DFT-HSE06 gives BaSiTeO₆ (No. 188) a calculated smallest direct gap of 5.524 eV.
DFT-HSE06 gives ZrBaAs₂O₈ (No. 12) (lattice parameters set to BaTiAs₂O₈ values) a calculated smallest direct gap of 5.883 eV.
DFT-HSE06 gives GaB₄As₃PSb (No. 1) (-2.4% strain along [100], no Poisson relaxation) a calculated smallest direct gap of 2.568 eV.
M05-2X gives Mo₃Se₂Te₄ (No. 156) a calculated smallest direct gap of 2.471 eV.
HLE17 predicts that LaCoPoO6 (P312) (+1.5% biaxial strain in the (0001) plane) has a calculated smallest direct gap of 1.448 eV.
HSE03 gives Zn4AsPN6 (Cm) (-1% biaxial strain in the (010) plane) a calculated smallest direct gap of 3.859 eV.
r2SCANh predicts that zinc blende aluminum monophosphide has a calculated smallest direct gap of 4.445 eV. In experiments on it, the smallest direct gap is 3.63 eV (zincblende, 4 K, optical).
DFT-HSE06 predicts that BeMgSe₂ (No. 122) has a calculated smallest direct gap of 3.683 eV.
DFT-HSE06 gives AuMgCsSe₂ (No. 67) (lattice parameters set to CsMgAuTe₂ values) a calculated smallest direct gap of 2.945 eV.
DD-PBE0+SOC gives TaLaMg₂O₆ (No. 14) a calculated smallest direct gap of 6.381 eV.
WC gives TlRbSe (No. 160) a calculated smallest direct gap of 1.723 eV.
rev-vdW-DF2 predicts that SnHfGe₂O₈ (No. 8) has a calculated smallest direct gap of 2.984 eV.
DFT-HSE06 gives stannite HgCu₂GeTe₄ (No. 121) a calculated smallest direct gap of 0.433 eV and a hole mass (harmonic mean over directions) of 0.115 m_e.
MGGAC predicts that AgCs₂Br (No. 123) has a calculated smallest direct gap of 1.505 eV.
GW (G0W0@r2SCAN) predicts that ZnAl4As4Se (R3m) has a calculated smallest direct gap of 2.741 eV.
GW (G0W0@HSE06) gives InAlN2 (R3m) (-0.8% biaxial strain in the (10-10) plane) a calculated smallest direct gap of 2.328 eV. When Al0.5In0.5N (alloy, wurtzite, P63mc) is measured, the optical gap is 2.56 eV (film, sputtered on sapphire, degenerate n-type 10^20-10^21 cm-3, Burstein-Moss shifted).
DD-r2SCANH gives layered hexagonal MoMgN₂ (+3% equibiaxial strain in (10-10)) a calculated smallest direct gap of 2.112 eV.
DFT-HSE06 gives ScK₂H₅ (No. 123) (lattice parameters set to K₂AlH₅ values) a calculated smallest direct gap of 3.336 eV.
HISS gives Al₄HgAs₄S (No. 160) a calculated smallest direct gap of 2.474 eV and a hole mass (harmonic mean over directions) of 0.280 m_e.
WC predicts that PbSnBa₂O₆ (No. 12) (+2% [100] uniaxial strain) has a calculated smallest direct gap of 0.393 eV.
DFT (LDA) gives Ag₂Ca₂SeTeF₂ (No. 99) (lattice parameters set to Sr₂Ag₂SeTeF₂ values) a calculated smallest direct gap of 0.512 eV.
DFT-HSE06 predicts that lead metaantimonate (PbSb₂O₆) (No. 12) (lattice parameters set to PbV₂O₆ values) has a calculated smallest direct gap of 2.556 eV.
DFT-HSE06 predicts that In₂Sr₂O₂Te₃ (No. 12) has a calculated smallest direct gap of 1.482 eV, a shear modulus (Hill average) of 19.60 GPa, a Young's modulus (Hill average) of 49.96 GPa, a Poisson's ratio (Hill average) of 0.275, a longitudinal speed of sound in a polycrystal of 3.298 km/s and a transverse speed of sound in a polycrystal of 1.839 km/s.
GW (G0W0@r2SCAN) predicts that ordered Mg₀.₂Zn₀.₈O (No. 166) has a calculated smallest direct gap of 3.333 eV. Measurements on Mg0.2Zn0.8O (alloy, Fm-3m) find a smallest direct gap of 4.73 eV (film, abstract says band gap).
DD-r2SCANH+SOC predicts that ordered Al₀.₅Ga₀.₅TaO₄ (No. 8) has a calculated smallest direct gap of 7.301 eV.
DD-RSH-CAM gives PdLiKF₆ (No. 149) a calculated smallest direct gap of 9.304 eV.
B1WC gives sodium aurate (NaAuO₂) (No. 12) a calculated smallest direct gap of 3.161 eV.
DSH gives ordered Cd₀.₅Hg₀.₅S₀.₈₇₅Se₀.₁₂₅ (No. 156) a calculated smallest direct gap of 1.206 eV.
DD-RSH-CAM predicts that YCuS2 (P3m1) has a calculated smallest direct gap of 3.667 eV.
TASK gives Al₅P₃BiSb (No. 160) (shear strain of +5.4% between the [1-100] and [0001] directions) a calculated smallest direct gap of 0.989 eV.
r2SCAN+D3(BJ) predicts that Al₂Te₅ (No. 36) (+1% equibiaxial strain in (001)) has a calculated smallest direct gap of 1.390 eV.
HISS+SOC predicts that Cs2CaCd2S4 (C2/m) (+2.4% uniaxial strain along [100]) has a calculated smallest direct gap of 3.461 eV.